First-principles data

formula; space group; system; functional; remark; volume [Å³ per atom]; experiment
fluorite TiO2; Fm-3m; -; LAK; -; 9; TiO2 (P42/mnm): volume 10.41 Å³/atom (diffraction)
CrCoO3; #161; -; PET-OMat-S (machine-learned potential); not the ground state; 9; -
GeSn2C3; P3m1; at 8 GPa; rev-vdW-DF2; -; 14; -
TaSTe; #216; -; r2SCAN meta-GGA; -; 25; -